First-principles data

GFN1-xTB (tight binding) predicts that ordered W₀.₂₅Mo₀.₇₅S₂ in #44 (uniaxially strained by -3% along [001], zero transverse strain) (remark: doubtful: it relaxed to a cell whose proportions differ from the given one's by over 8%) has a strain energy of 8.582 meV per atom and a uniaxial stress (tension positive) of -5.400 GPa.

DFT-r2SCAN predicts that SrRuO3 in I4/mcm (+1.2% uniaxial strain along [100]) has a magnetic moment per atom of 0.40 μ_B/atom. When SrRuO3 (Pnma) is measured, the net moment is 0.324 μB/atom (roughly, extrapolated to 0 K, by SQUID magnetometry, on a single crystal).

LAK gives cubic tungsten trioxide (uniaxial strain ∥ [001]: +1.6%) a calculated smallest direct gap of 2.146 eV. Measurements on unstrained WO3 (P21/c) find a smallest direct gap of 3.5 eV (direct optical gap, photoelectrochemical).

GLLB-SC gives ordered Ga₀.₅Al₀.₅P₀.₅As₀.₅ in #156 a m_e* of 0.34 mₑ.

DFT (LDA) predicts that Ge₂HfNiSi₂ in #5 (under 5 GPa) has a density of states within about 0.2 eV of the Fermi energy of 0.533 states/eV per atom.

PET-OMAD-S (machine-learned potential) gives MoO₉W₂ in #65 (uniaxial strain ∥ [010]: +2.4%) an atomic volume of 15.3 Å3/atom.

DFT-PBEsol predicts that B1 lead selenide has a Hill shear modulus of 30.46 GPa, a Hill Young's modulus E_H of 76.94 GPa, an elastic stiffness constant C11 of 139.1 GPa, an elastic stiffness constant C12 of 11.54 GPa and an elastic stiffness constant C44 of 17.65 GPa. As measured, PbSe (Fm-3m) has a shear modulus of 25.3 GPa (300 K, from measured sound speeds, ultrasonic pulse-echo), a Young's modulus of 64.8 GPa, a C11 of 124 GPa (300 K), a C12 of 19.3 GPa (rock salt, 298 K) and a C44 of 15.9 GPa (300 K).

CHGNet 0.3.0 (machine-learned potential) gives lead zirconate in #38 a total-energy difference E − E_Pm-3m of -45.49 meV per atom.

GLLB-SC predicts that GeSi3C4 in P3m1 (-1.5% uniaxial strain along [0001]) has a hole effective mass m_h* harmonically averaged over directions of 0.521 mₑ.

DFT (LDA) gives Ni₂RuSi₆ in #164 ((0001) plane strained biaxially by +2.4%, remaining dimensions unchanged) a calculated VBM–CBM gap of 0.00 eV.

DFT-r2SCAN gives ordered In₀.₇₅Al₀.₂₅P in #8 (uniaxial strain ∥ [001]: -1.6%) a longest Al bond length in the first coordination shell of 2.422 Å and an average lateral strain of 0.434 %.

DFT-PBEsol predicts that ruthenium in #225 has an atomic volume of 13.4 Å3/atom. When Ru (P63/mmc) is measured, the volume is 13.57 Å³/atom (diffraction).

SevenNet-0 (machine-learned potential) predicts that C15 V₂Zr (remark: without LO-TO splitting) has an ω_max(Γ) of 149 cm^-1.

DFT-PBEsol predicts that a 2D sheet of Br₄NiSn (same cell size and shape as CoNiBr₄) has a largest local magnetic moment (spin contribution) of 1.260 Bohr magnetons.

DFT-PBE gives ordered Zr₀.₅Ti₀.₅Si₀.₅Ge₀.₅ in #6 (under 12 GPa) a calculated VBM–CBM gap of 0.00 eV.

DFT-PBE predicts that tricobalt tetrasulfide in #227 has a density of states within about 0.4 eV of the Fermi energy of 0.662 states/eV per atom.

vdW-DF predicts that S₆Sn₂Ti in #164 ((0001) plane strained biaxially by +1.6%, remaining dimensions unchanged) has a calculated smallest direct gap of 0.498 eV.

rigid-ion Morse (force field) predicts that GeTi2O6 in C2 (remark: doubtful; without LO-TO splitting) has an ω_max(Γ) of 1006 cm^-1.

HSE06@PBE predicts that 8H-zinc sulfide has a calculated VBM–CBM gap of 3.41 eV. In experiments on it, the band gap is 3.83 eV (8H).

DFT-PBE gives ordered InP₀.₄As₀.₆ in #44 ((010)-plane biaxial strain: +1%) a softest optical mode frequency at q = 0 (negative if unstable) of 44.71 cm^-1.

r²SCAN+rVV10 gives MgCu2-type Ru₂Th an atomic volume of 18.3 Å3/atom. In the lab, Ru2Th (Fd-3m) shows a volume of 18.67 Å³/atom (diffraction).

revPBE predicts that GeNiPdSi in #31 ((100)-plane biaxial strain: -0.5%) has a density of states within about 0.2 eV of the Fermi energy of 0.333 states/eV per atom, a strain energy of 0.240 meV per atom and an average of the two in-plane principal stresses (tension taken as positive) of -0.480 GPa.

MACE-MPA-0 (machine-learned potential) predicts that ordered In₀.₅Ga₀.₅Se₀.₇₅Te₀.₂₅ in #156 (remark: doubtful: it includes the strain energy of another functional's geometry) has an E_f of -0.47 eV per atom.

WC gives RuN in F-43m an atomic volume of 11.5 Å3/atom.

DFT-r2SCAN gives AgAl in R-3m an atomic volume of 16.5 Å3/atom.

r²SCAN+rVV10 predicts that CuI in P4/nmm has a softest optical mode frequency at q = 0 (negative if unstable) of -26.20 cm^-1.

DFT-PBEsol predicts that Zr2SiGe in Pmn21 has an E_f of -0.96 eV per atom.

DFT-HSE06 gives Cr₃GaO in #221 (same cell size and shape as Cr₃GaN) a calculated VBM–CBM gap of 0.00 eV.

DFT-PBE gives Na2RuO3 in C2/m a density of 4.670 g cm⁻³, a ⟨d_NN⟩ of 2.127 Å, a lattice parameter a of 5.472 Å, a b-axis length of 9.479 Å, a unit cell dimension c of 5.666 Å and a lattice parameter β (conventional cell) of 109.3 deg.

MACE-MPA-0 (machine-learned potential) gives C15 YIr2 in Fd-3m an E_f of -0.80 eV per atom. Experiment gives it a formation enthalpy of -178 kJ/mol (give or take 0.029, by direct-synthesis calorimetry).

PET-OMAD-S (machine-learned potential) gives Si₂TaTi in #65 ((010)-plane biaxial strain: +1.6%) (remark: without LO-TO splitting) an ω_max(Γ) of 358 cm^-1.

DFT-PBE gives MoSe₄SnTe₄W₂ in #8 ((100) plane strained biaxially by +2%, remaining dimensions unchanged) a density of states within about 0.4 eV of the Fermi energy of 0.252 states/eV per atom.